Calculated properties

PBE+U predicts that calcium cadmium iron oxide (CaCdFe4O8) (R3m) (keeping the CaZnFe4O8 lattice) has a largest local magnetic moment (spin contribution) of 4.088 μ_B.
PBE gives PbCaFeNbO6 (F-43m) (remark: not the ground state) a cell volume per atom of 13 Å³ per atom.
RPBE gives hafnium orthosilicate (F-43m) (remark: doubtful) a direction-averaged hole mass mh (harmonic mean) of 1.966 m0.
HSEsol gives alpha-quartz silicon dioxide (-4.5% biaxial strain parallel to (0001)) a calculated smallest direct gap of 8.013 eV. Experimentally, unstrained SiO2 (P42/mnm) has an optical gap of 8.75 eV (single crystal, 290 K, optical absorption threshold).
HSE06 gives zirconium diselenide (P-3m1) (pressurized to 3 GPa) a calculated band gap Eg of 0.2 eV. In the lab, ZrSe2 (1T, P-3m1) at ambient pressure shows a band gap of 1.1 eV.
BLYP gives niobium titanium oxide (NbTiO4) (I-4m2) (keeping the NbWO4 lattice) a N(E) within ~0.2 eV of EF of 0.562 states/eV per atom.
PBEsol predicts that sodium niobium oxide (Na2Nb4O11) (C2/m) has a calculated band gap Eg of 2.7 eV. Experimentally, Na2Nb4O11 (C2/c) has a band gap of 3.6 eV (powder).
r2SCAN predicts that orthorhombic zinc silicon nitride (ε_[100] = +0.5%, uniaxial) has a calculated band gap Eg of 3.9 eV.
MACE-MPA-0 (machine-learned potential) predicts that Au7Zn (P2/m) (-1.5% uniaxial strain along [010]) has a cell volume per atom of 18 Å³ per atom.
PET-OMat-S (machine-learned potential) predicts that titanium niobium nitride (Ti3NbN4) (R-3m) (+4.5% biaxial strain parallel to (0001)) has a cell volume per atom of 10 Å³ per atom.
optB88-vdW gives niobium metal (Im-3m) (+2% biaxial strain parallel to (001)) (remark: doubtful) an E_strain of 8.901 meV atom⁻¹.
GLLB-SC gives alpha-sodium disulfide an electron effective mass of 0.42 m0.
GFN1-xTB (tight binding) gives ordered Sn0.25Si0.75 (P3m1) (keeping the GeSi3 lattice) (remark: without LO-TO splitting) a maximum zone-center phonon frequency (no LO-TO splitting) of 502 cm-1.
GFN1-xTB (tight binding) gives AlB3N4 (P-43m) (+4.5% uniaxial strain along [111]) an E_strain of 21.35 meV atom⁻¹ and a uniaxial normal stress (compression negative) of 20.19 GPa.
PBE predicts that SiGe (P3m1) has a cell volume per atom of 22 Å³ per atom.
GFN1-xTB (tight binding) gives Si5C3Ge2 (I-4m2) (pressurized to 6 GPa) a cell volume per atom of 15 Å³ per atom.
SevenNet-l3i5 (machine-learned potential) gives KYGa2Sb2 (Pmm2) (remark: doubtful: it relaxed to a cell whose proportions differ from the given one's by over 8%; without LO-TO splitting) a maximum zone-center phonon frequency (no LO-TO splitting) of 189 cm-1.
r2SCAN predicts that PNbS4 (I-4) (-1% biaxial strain parallel to (001)) has a cell volume per atom of 26 Å³ per atom.
r2SCAN gives Cd3STe2 (Cm) (at 2 GPa) a longest S–neighbour distance in the first coordination sphere of 2.592 Å and a change in cell volume of -3.947 %.
HSEsol predicts that a 2D sheet of chromium trichloride (keeping the CrBr3 lattice) has a calculated band gap Eg of 3.6 eV.
SevenNet-l3i5 (machine-learned potential) predicts that magnesium zinc oxide (Mg4Zn3O7) (Cm) has an E_f of -2.1 eV per atom.
PBEsol predicts that barium hafnium zirconium oxide (Ba2HfZrO6) (P4/mmm) (keeping the Pb2HfZrO6 lattice) (remark: doubtful) has a direction-averaged hole mass mh (harmonic mean) of 1.143 m0.
PBEsol+U predicts that titanium orthosilicate (Cmmm) has an electron effective mass of 0.87 m0.
MACE-MPA-0 (machine-learned potential) predicts that TaNb4N5 (C2/m) has an E_f of -1.0 eV per atom.